Computed values

Task: estimate the vdW-DF-C09 result for K2TaNbO6 in P4mm (-2% biaxial strain parallel to (001)).
Answer: calculated E_g^dir 2.409 eV

Task: estimate the HSE06@PBE result for SrCaSn2O6 in Fm-3m.
Answer: calculated E_g^dir 3.316 eV

Q: What does DFT (LDA) give for an isolated sheet of ZrAsBr?
A: The calculated E_g^dir is 1.820 eV.

Q: What does DFT-PBE give for CuNbO3 in R-3c?
A: The calculated E_g^dir is 0.374 eV.
As measured, CuNbO3 (C2/m) has a smallest direct gap of 2.09 eV (powder, diffuse reflectance).